ordered K₀.₇₅Na₀.₂₅I [Pm3̄m, cubic] | r2SCAN meta-GGA | mean electron effective mass 0.35 electron masses
InScYN₃ [I4mm, tetragonal] | LDA (VWN) | mean electron effective mass 0.27 electron masses
Ba2BeN2 [I4/mmm] | r2SCAN meta-GGA (remark: doubtful) | mean electron effective mass 0.47 electron masses
zinc blende gallium antimonide [F4̄3m, cubic], pressurized to 3 GPa | DFT-LDA (remark: doubtful) | mean electron effective mass 0.03 electron masses [experiment: GaSb (F-43m) at ambient pressure: electron mass = 0.039 m_e]
antifluorite lithium telluride | DFT-LDA | mean electron effective mass 0.35 electron masses
wurtzite indium phosphide [P6₃mc, hexagonal] | DFT-LDA | mean electron effective mass 0.05 electron masses [experiment: InP (P63mc): electron mass = 0.078 m_e (nanostructure, along c, magneto-photoluminescence up to 29 T)]
BaLiAs [P6̄m2, hexagonal], pressurized to 1.5 GPa | LDA (VWN) | mean electron effective mass 0.12 electron masses
InI [Cmcm], at 1 GPa | DFT-LDA | mean electron effective mass 0.15 electron masses
HgBeS₂ [P4̄m2, tetragonal] | GGA-PBEsol | mean electron effective mass 0.16 electron masses
ordered In₀.₅Al₀.₅P [P4̄m2, tetragonal] | GGA-PBE | mean electron effective mass 0.25 electron masses
ordered Cd₀.₇₅Zn₀.₂₅S [P4̄m2, tetragonal] | GGA-PBEsol | mean electron effective mass 0.13 electron masses
KLi3I4 [Pm-3m] | PBE+D3(BJ) | mean electron effective mass 0.31 electron masses
In2ScN3 [P-3m1] | GGA-PBE | mean electron effective mass 0.14 electron masses
delafossite copper aluminum oxide [R3̄m, rhombohedral], under uniaxial strain of +1.5% in the [112̄0] direction | GGA-PBEsol | mean electron effective mass 0.68 electron masses
w-boron nitride [P6₃mc, hexagonal], -1.6% (112̄0) biaxial strain | GGA-PBEsol | mean electron effective mass 0.40 electron masses
MgO [Fm-3m], -2.4% biaxial strain in the (111) plane | GGA-PBE | mean electron effective mass 0.34 electron masses
CuAu-type In₀.₅Ga₀.₅P, -2% (001) biaxial strain | GGA-PBE | mean electron effective mass 0.09 electron masses [experiment: In0.5Ga0.5P (alloy, F-43m): electron mass = 0.092 m_e (film, optically detected cyclotron resonance)]
AlBaGeH [P3m1, trigonal], -2% (0001) biaxial strain | BLYP | mean electron effective mass 0.41 electron masses
Mg₂BaAs₂ [P3̄m1, trigonal], cell parameters taken from BaMg₂Sb₂ | GGA-PBEsol | mean electron effective mass 0.08 electron masses
NaNCO [R3m, rhombohedral], pressurized to 2.5 GPa | r2SCAN meta-GGA | mean electron effective mass 0.61 electron masses
half-Heusler titanium nickel tin | GGA-PBEsol | mean electron effective mass 0.75 electron masses [experiment: electron mass = 1.9 m_e (half-Heusler, polycrystal, 1.3e+19 carriers per cm³, 298 K, density-of-states, derived from Seebeck coefficient and carrier density, minor Ti6Sn5 and Sn phases, Seebeck and Hall)]
cubic rubidium sulfide, -1.6% (001) biaxial strain | PBE+D3(BJ) | mean electron effective mass 0.34 electron masses
zinc blende aluminum phosphide | GGA-PBE | mean electron effective mass 0.32 electron masses
GaScIn2N4 [R-3m] | GGA-PBEsol | mean electron effective mass 0.29 electron masses